First-principles data

compound & space group & system & functional & remark & EA [eV] & expt. \\
\hline
wurtzite magnesium telluride (10$\bar{1}$0) & - & film 15.8 angstroms in thickness & DFT-PBEsol & - & 3.5 & - \\
SrMg2CO & - & (11-20) film, about 8 Å thick (on the ordered crystal's own axes), with Ba for the outermost Sr & DFT-HSE06 & doubtful: the step to a band edge, which was taken from another method's bands, may not hold here & 2.6 & - \\
wurtzite AlP & P63mc & (10-10) surface, 13.4 Å film & DFT-PBEsol & - & 4.0 & - \\
ordered Ge$_{2.5}$Si$_{1.5}$C (0 1 0) & Cm & film 7.3 angstroms in thickness & DFT (LDA) & - & 4.7 & - \\
stannic oxide (0001) & P3$_2$21 & film 6.3 angstroms in thickness & DFT-HSE06 & - & 6.1 & SnO2 (P42/mnm): electron affinity = 4.8 eV \\
ordered Sn$_{0.5}$Ge$_{0.5}$Bi$_2$Te$_4$ & C2/m & freestanding sheet, layer number N = 1 & rev-vdW-DF2 & - & 4.5 & - \\
In2AlAsSb2 & P3m1 & (11-20) surface, 9.0 Å film & DFT-PBE & - & 3.9 & - \\
ordered Mg$_{0.5}$Zn$_{0.5}$O (10$\bar{1}$0) & R$\bar{3}$m & film 4.3 angstroms in thickness & PBE0@PBE & - & 2.6 & - \\
ordered Mg$_{0.5}$Zn$_{0.5}$Se (11$\bar{2}$0) & P3m1 & film 6.1 angstroms in thickness & DFT (LDA) & - & 3.8 & - \\
CCdSeZr (11$\bar{2}$0) & P3m1 & film 4.0 angstroms in thickness & DFT-r2SCAN & - & 2.8 & - \\
Ruddlesden-Popper barium orthostannate (0 0 1) & I4/mmm & film 19.8 angstroms in thickness & HSE06@PBE & - & 0.9 & - \\
Cd2SeTe & P3m1 & (11-20) surface, 4.5 Å film & DFT-HSE06 & - & 3.3 & - \\
GeO2 & C2221 & (110) surface, 4.4 Å film & PBE+D3(BJ) & - & 4.8 & - \\
niobium mononitride (1 1 0) & I4$_1$md & film 7.2 angstroms in thickness & r²SCAN+rVV10 & - & 2.7 & - \\
3R-copper indium oxide (11$\bar{2}$0) & - & film 10.1 angstroms in thickness & DFT-PBE & - & 4.4 & - \\
ε-InSe & P-6m2 & sheet, 1 layer & DFT-HSE06 & - & 4.0 & InSe (layered, R3m): electron affinity = 4.45 eV (few layers) \\
GaInO$_3$ & - & (100) thin film, ~13 Å thick, indexed on the ordered crystal's axes, outermost In replaced by Al & DFT-r2SCAN & - & 4.2 & - \\
InTe & R3m & sheet, 3 layers & HSE06@PBE & doubtful & 3.9 & - \\
2H-ScCuO2 & P63/mmc & (11-20) surface, 4.9 Å film & r²SCAN+D3(BJ) & - & 1.9 & - \\
zinc blende indium(III) phosphide (1 1 0) & F$\bar{4}$3m & film 12.6 angstroms in thickness & DFT-PBEsol & - & 4.4 & electron affinity = 4.4 eV ((110) face, derived from the photoelectric threshold) \\
CaPbTe$_2$ & - & (11$\bar{2}$0) thin film, t$_{film}$ ≈ 9 Å, surface ∥ parent {110}_cubic & DFT (LDA) & - & 3.4 & - \\
beta-hafnium nitride iodide & - & freestanding sheet, 2-layer slab & PBE+D3(BJ) & - & 4.0 & - \\
chalcopyrite AgGaS2 & I-42d & (110) surface, 18.0 Å film & DFT-r2SCAN & - & 4.3 & - \\
monoclinic AlGaO3 & C2/m & (100) surface, 11.8 Å film & DFT-PBEsol & - & 3.9 & - \\